First-principles data

Rh3CuAl2 (space group P4/mmm) was studied in PBEsol+DMFT, where its long-time d-shell moment in the paramagnet (maximum over sites) equals 0.060 μ_B, its largest instantaneous d-shell magnetic moment equals 1.139 μ_B and its quasiparticle mass enhancement 1/Z equals 1.114.
Pt3VSe2Te6 (space group P3m1) was studied in LDA (remark: doubtful), where its heat of formation equals -0.14 eV per atom.
Measurements on MgZnO2 (alloy, P63mc) find a band gap of 4.5 eV (film). MgZnO2 (space group P4/nmm) (at 1.5 GPa) was studied in HSE06, where its computed VBM–CBM gap equals 3.77 eV.
Within PBEsol, Ca3In2Al (space group No. 65) is found to have a heat of formation of -0.40 eV per atom.
Cs2Li4Br5Cl (space group No. 121) was studied in PBEsol, where its transverse sound velocity v_t of the polycrystalline aggregate equals 1.560 km/s and its Θ_D (elastic) equals 170.7 K.
CaMnSi2O6 (space group No. 148) (uniaxially strained by -3% along [11-20]) was studied in rigid-ion Morse (force field) (remark: without LO-TO splitting), where its highest phonon wavenumber at q = 0 (without LO–TO splitting) equals 930 cm^-1.
Within optPBE-vdW, Cd2SnS2Se (space group No. 156) is found to have an elastic stiffness constant C44 of 28.35 GPa, a Voigt-Reuss-Hill Poisson ratio ν_VRH of 0.312, a longitudinal acoustic velocity (polycrystalline average) of 4.076 km/s, a transverse sound velocity v_t of the polycrystalline aggregate of 2.131 km/s and a Θ_D (elastic) of 247.9 K.
NaFeS3 (space group No. 148) ((0001) biaxial strain, ε_∥ = +2%, ε_⊥ = 0) was studied in N12-SX, where its computed VBM–CBM gap equals 0.00 eV.
Mg2PdZn (space group No. 71) was studied in PBEsol, where its atomic volume equals 16.2 Å³/atom.
Within GAM, CsKS2 (space group No. 44) is found to have an average electron effective mass of 0.65 m_e.
Within MACE-MPA-0 (machine-learned potential), Pb6CdSTe6 (space group R3m) is found to have a heat of formation of -0.42 eV per atom.
Within PBEsol, Sr2Au2NiO2Se2 (space group I4/mmm) is found to have a mass per unit volume of 8.777 g/cm³, a mean nearest-neighbour (NN) spacing of 2.477 Å, a unit-cell parameter a of 3.965 Å, a unit-cell edge length c of 19.68 Å and an average nearest-neighbor distance at the 8-coordinate Au site of 2.801 Å.
Within PET-OMat-S (machine-learned potential), HfRu2Ti (space group No. 123) is found to have an atomic volume of 15.9 Å³/atom.
TiIrZnAl (space group No. 216) (uniaxially strained by -2% along [111]) was studied in HSE06, where its computed smallest direct gap equals 1.431 eV.
Sn2ZnN (space group No. 12) was studied in PET-MAD-S 1.6 (machine-learned potential), where its compression modulus equals 66 GPa.
Within HSE06, lithium tetrachlorogallate (space group No. 82) (remark: doubtful: two programs disagree under PBEsol) is found to have an atomic volume of 29.2 Å³/atom.
Within r2SCAN, KAgO2 (space group No. 15) ((001) biaxial strain, ε_∥ = +1.5%, ε_⊥ = 0) is found to have a mean nearest-neighbour (NN) spacing of 2.182 Å, a d_min(K–first shell) of 2.714 Å and a longest center-to-vertex distance in the K coordination polyhedron of 2.986 Å.
Experimentally, In0.25Ga0.75N (alloy, wurtzite, P63mc) has a band gap of 2.71 eV (film, spectroscopic ellipsometry). InGa3N4 (space group No. 38) was studied in HSE06, where its computed smallest direct gap equals 1.970 eV.
Within MACE-MPA-0 (machine-learned potential), LaOsH6 (space group No. 166) (remark: doubtful: it relaxed to a cell whose proportions differ from the given one's by over 8%) is found to have a compression modulus of 62 GPa.
Within r2SCAN, AgCuPS4 (space group No. 82) (-3% (001) biaxial strain) is found to have an atomic volume of 21.3 Å³/atom.
Within PBEsol, CsMg4P3 (space group No. 123) is found to have a static k value of 13.5.
Within r2SCAN, gallium tantalate (space group No. 12) is found to have an average nearest-neighbor distance at the 6-coordinate Ga site of 1.991 Å.
NiAg2In (space group I4/mmm) was studied in r2SCAN+rVV10 (remark: doubtful), where its avg. Fermi velocity v_F equals 8.763 10⁵ m/s.
PdCu2Sn4 (space group R-3m) was studied in PBEsol, where its atomic volume equals 20.0 Å³/atom.
Within r2SCAN, W5Cu (space group P4/mmm) is found to have a 300 K lattice-scattering resistivity in the basal plane of 29.34 micro-ohm cm, a 300 K lattice-scattering resistivity along c of 22.79 micro-ohm cm, an electron-phonon coupling constant λ of 0.459 and an electronic mean free path ℓ at room temperature of 6.611 nm.
MgCu2SiSe4 (space group I-42m) was studied in BEEF-vdW, where its directionally averaged hole effective mass (harmonic mean) equals 0.354 m_e.
Within r2SCAN, Ca2Cd3Se4Te (space group No. 8) is found to have an average distance d_avg from Ca to the 6 nearest atoms of 2.986 Å and an average distance d_avg from Cd to the 6 nearest atoms of 2.918 Å.
CsPbInCl6 (space group No. 149) was studied in MS1, where its computed smallest direct gap equals 4.081 eV.
Within TM, Cd3Te2Se (space group No. 36) is found to have a ΔH_mix relative to CdSe (P63mc) and CdTe (P63mc) of 3.565 meV atom⁻¹.
Cu2InSnSb2 (space group No. 160) was studied in HSE06, where its computed VBM–CBM gap equals 0.00 eV.
Mg2HfZrAu4 (space group No. 123) was studied in HSE06, where its computed VBM–CBM gap equals 0.00 eV.
Within MACE-MPA-0 (machine-learned potential), MoGeSi (space group No. 107) is found to have a Hill shear modulus of 143.7 GPa, a polycrystalline Young's modulus (Hill) of 344.1 GPa, a Voigt-Reuss-Hill Poisson ratio ν_VRH of 0.197, a longitudinal acoustic velocity (polycrystalline average) of 7.119 km/s, a transverse sound velocity v_t of the polycrystalline aggregate of 4.372 km/s and a Θ_D (elastic) of 589.4 K.